DFT results

At the DFT-PBEsol level, silicon incorporated on the oxygen sublattice (Si$_{O}$) (next to 1 Ti) in monoclinic BaTiO$_3$ (barium titanate) in Pm (1/18 substitution) shows an a-axis lattice constant of 4.416 Å, a lattice parameter b of 3.876 Å, a unit-cell parameter c of 4.067 Å, an average distance from the impurity site to its closest neighbour of 2.372 Å and a volumetric strain based on volume per atom of 9.986 %.
According to DFT-r2SCAN, cadmium incorporated on the zinc sublattice (Cd$_{Zn}$) (site 1 of 4) in orthorhombic SeTe$_5$Zn$_6$ in Pmm2 (1/12 substitution) has an a-axis lattice constant of 4.300 Å, a lattice parameter b of 12.92 Å, a unit-cell parameter c of 6.061 Å, a mean dopant-site bond length (CN = 4) of 2.761 Å and a volumetric strain based on volume per atom of 1.853 %.
According to DFT-r2SCAN, silicon incorporated on the phosphorus sublattice (Si$_{P}$) (site 1 of 2) in monoclinic AsMg$_2$P$_3$Sn$_2$ in C2 (1/12 substitution) has an a-axis lattice constant of 13.11 Å, a lattice parameter b of 5.973 Å, a unit-cell parameter c of 5.952 Å, a mean dopant-site bond length (CN = 4) of 2.627 Å and a volumetric strain based on volume per atom of 0.809 %.
At the DFT-r2SCAN level, gold incorporated on the nickel sublattice (Au$_{Ni}$) in tetragonal AgCu$_2$Ni in P4/mmm (1/8 substitution) shows an a-axis lattice constant of 2.738 Å, a unit-cell parameter c of 6.865 Å, a mean dopant-site bond length (CN = 12) of 2.625 Å and a volumetric strain based on volume per atom of 1.956 %.
At the DFT-r2SCAN level, tetragonal AlCa$_2$Ni$_3$Si$_4$ in P$\bar{4}$m2 shows an a-axis lattice constant of 3.944 Å and a unit-cell parameter c of 10.01 Å.
According to DFT-r2SCAN, indium incorporated on the gallium sublattice (In$_{Ga}$) in monoclinic Ga$_2$La$_2$Ni$_3$ in P2$_1$/m (1/8 substitution) has an a-axis lattice constant of 4.120 Å, a lattice parameter b of 7.109 Å, a unit-cell parameter c of 9.251 Å, a mean dopant-site bond length (CN = 5) of 2.690 Å and a volumetric strain based on volume per atom of 1.622 %.
At the DFT-r2SCAN level, tetragonal Au$_2$IrSc in P4/mmm shows an a-axis lattice constant of 3.973 Å and a unit-cell parameter c of 4.205 Å.
According to DFT-r2SCAN, manganese incorporated on the nickel sublattice (Mn$_{Ni}$) (next to 4 Fe and 8 Ni) in tetragonal Fe$_3$Ni$_7$Pt$_2$ in P4/mmm (1/28 substitution) has an a-axis lattice constant of 3.639 Å, a unit-cell parameter c of 10.76 Å, a mean dopant-site bond length (CN = 12) of 2.548 Å and a volumetric strain based on volume per atom of 0.645 %.
According to DFT-r2SCAN, Cu substituting for Au in NiAu2In in P4/mmm (1 in 16) has an a-axis lattice constant of 4.013 Å, a unit-cell parameter c of 4.036 Å, a mean dopant-site bond length (CN = 12) of 2.787 Å and a volumetric strain based on volume per atom of -1.117 %.
At the DFT-r2SCAN level, scandium incorporated on the tantalum sublattice (Sc$_{Ta}$) in A15 AuTa$_3$ in Pm$\bar{3}$n (8.33% Sc doping) shows an a-axis lattice constant of 5.222 Å, a mean dopant-site bond length (CN = 14) of 3.055 Å and a volumetric strain based on volume per atom of 0.689 %.
According to DFT-r2SCAN, zinc incorporated on the lithium sublattice (Zn$_{Li}$) in monoclinic LiInW$_2$O$_8$ (lithium indium tungstate) in C2/c (1/4 substitution) has an a-axis lattice constant of 9.573 Å, a lattice parameter b of 11.61 Å, a unit-cell parameter c of 4.967 Å, a mean dopant-site bond length (CN = 4) of 2.049 Å and a volumetric strain based on volume per atom of -0.280 %.
According to DFT-r2SCAN, cobalt incorporated on the platinum sublattice (Co$_{Pt}$) (8-fold site) in trigonal AuPt$_2$Zn$_7$ in P3m1 (1/6 substitution) has an a-axis lattice constant of 4.265 Å, a unit-cell parameter c of 10.18 Å, a mean dopant-site bond length (CN = 8) of 2.446 Å and a volumetric strain based on volume per atom of -1.324 %.
According to DFT-r2SCAN, arsenic incorporated on the silicon sublattice (As$_{Si}$) in triclinic Cu$_5$S$_7$Si$_2$ in P1 (1/4 substitution) has an a-axis lattice constant of 5.264 Å, a lattice parameter b of 6.353 Å, a unit-cell parameter c of 8.228 Å, a mean dopant-site bond length (CN = 4) of 2.306 Å and a volumetric strain based on volume per atom of 1.446 %.
At the DFT-r2SCAN level, trigonal Sn$_2$SrTe$_3$ in P$\bar{3}$m1 shows an a-axis lattice constant of 4.592 Å and a unit-cell parameter c of 11.32 Å.
According to r²SCAN+rVV10, iridium incorporated on the arsenic sublattice (Ir$_{As}$) (3-fold site) in monoclinic As$_2$Se$_3$ (arsenic triselenide) in C2/m (1/12 substitution) has an a-axis lattice constant of 13.54 Å, a lattice parameter b of 3.720 Å, a unit-cell parameter c of 9.528 Å, a mean dopant-site bond length (CN = 3) of 2.450 Å and a volumetric strain based on volume per atom of -1.177 %.
At the DFT-r2SCAN level, tetragonal InRh$_2$Si in P4/mmm shows an a-axis lattice constant of 2.899 Å and a unit-cell parameter c of 6.974 Å.
According to DFT-PBEsol, molybdenum incorporated on the strontium sublattice (Mo$_{Sr}$) in orthorhombic Cu$_2$O$_3$Sr in Cmmm (1/6 substitution) has an a-axis lattice constant of 3.937 Å, a lattice parameter b of 11.29 Å, a unit-cell parameter c of 3.365 Å, a mean dopant-site bond length (CN = 8) of 2.204 Å and a volumetric strain based on volume per atom of -4.232 %.
According to DFT-r2SCAN, hexagonal Ag$_2$BaSn$_3$ in P6/mmm has an a-axis lattice constant of 6.381 Å and a unit-cell parameter c of 4.599 Å.
According to DFT-r2SCAN, orthorhombic PScZr$_2$ in Cmcm has an a-axis lattice constant of 3.570 Å, a lattice parameter b of 10.60 Å, a unit-cell parameter c of 8.495 Å, a density ρ of 5.338 g cm⁻³, a nearest-neighbor distance averaged over all atoms of 2.703 Å and a smallest interatomic separation of 2.687 Å.
At the DFT-r2SCAN level, aluminum incorporated on the germanium sublattice (Al$_{Ge}$) in hexagonal Co$_6$Ge$_2$Si in P$\bar{6}$2m (1/6 substitution) shows an a-axis lattice constant of 6.623 Å, a unit-cell parameter c of 2.686 Å, a mean dopant-site bond length (CN = 11) of 2.515 Å and a volumetric strain based on volume per atom of -0.194 %.
According to DFT-r2SCAN, lithium incorporated on the cadmium sublattice (Li$_{Cd}$) in orthorhombic As$_4$Cd$_2$Ge in Pnma (1/8 substitution) has an a-axis lattice constant of 7.226 Å, a lattice parameter b of 7.448 Å, a unit-cell parameter c of 12.73 Å, a mean dopant-site bond length (CN = 4) of 2.638 Å and a volumetric strain based on volume per atom of -1.343 %.
According to DFT-r2SCAN, orthorhombic Si$_6$TaTi$_2$ in C222 has an a-axis lattice constant of 4.737 Å, a lattice parameter b of 8.175 Å and a unit-cell parameter c of 6.561 Å.
At the DFT-r2SCAN level, carbon incorporated on the silicon sublattice (C$_{Si}$) (next to 4 Mo, 2 Si and 4 Ti) in monoclinic Mo$_2$Si$_5$Ti$_4$ in C2/c (1/20 substitution) shows an a-axis lattice constant of 9.164 Å, a lattice parameter b of 16.40 Å, a unit-cell parameter c of 4.997 Å, a mean dopant-site bond length (CN = 10) of 2.564 Å and a volumetric strain based on volume per atom of -1.336 %.
At the DFT-r2SCAN level, cubic La$_4$O in Pm$\bar{3}$m shows an a-axis lattice constant of 5.202 Å.
At the DFT-r2SCAN level, rhombohedral Ag$_2$GaPdY$_4$ in R$\bar{3}$m shows an a-axis lattice constant of 5.059 Å and a unit-cell parameter c of 24.82 Å.
According to DFT-r2SCAN, silver incorporated on the titanium sublattice (Ag$_{Ti}$) (13-fold site) in monoclinic IrTi$_4$Zr in C2/m (1/24 substitution) has an a-axis lattice constant of 9.824 Å, a lattice parameter b of 4.522 Å, a unit-cell parameter c of 5.587 Å, a mean dopant-site bond length (CN = 13) of 3.005 Å and a volumetric strain based on volume per atom of -0.009 %.
At the DFT-r2SCAN level, vanadium incorporated on the tantalum sublattice in tetragonal MoNTa in P4/nmm (1/8 substitution) shows an a-axis lattice constant of 3.064 Å, a unit-cell parameter c of 7.790 Å, a mean dopant-site bond length (CN = 5) of 2.187 Å and a volumetric strain based on volume per atom of -1.150 %.
At the DFT-PBEsol level, tetragonal FeRh$_2$S$_4$ in I4$_1$/amd shows an a-axis lattice constant of 6.713 Å and a unit-cell parameter c of 9.531 Å.
At the r²SCAN+rVV10 level, germanium incorporated on the phosphorus sublattice (Ge$_{P}$) in monoclinic CrPS$_4$ (chromium thiophosphate) in C2/m (1/6 substitution) shows an a-axis lattice constant of 10.96 Å, a lattice parameter b of 7.234 Å, a unit-cell parameter c of 6.171 Å, a mean dopant-site bond length (CN = 4) of 2.207 Å and a volumetric strain based on volume per atom of 0.604 %.
At the DFT-r2SCAN level, rhombohedral CoIrO$_6$Sr$_3$ in R$\bar{3}$c shows an a-axis lattice constant of 9.619 Å and a unit-cell parameter c of 11.01 Å. Experiment gives it a = 9.598, c = 11.138 Å (4 K, neutron powder diffraction).
At the DFT-r2SCAN level, copper incorporated on the palladium sublattice (Cu$_{Pd}$) (site 3 of 7) in orthorhombic Fe$_3$Pd$_{13}$ in Amm2 (1/26 substitution) shows an a-axis lattice constant of 7.700 Å, a lattice parameter b of 7.611 Å, a unit-cell parameter c of 7.897 Å, a mean dopant-site bond length (CN = 12) of 2.725 Å and a volumetric strain based on volume per atom of -0.670 %.
According to DFT-r2SCAN, silicon incorporated on the aluminum sublattice (Si$_{Al}$) (site 1 of 2) in tetragonal Al$_2$NiRh in P4/mmm (1/12 substitution) has an a-axis lattice constant of 4.034 Å, a unit-cell parameter c of 9.253 Å, a mean dopant-site bond length (CN = 14) of 2.682 Å and a volumetric strain based on volume per atom of -0.561 %.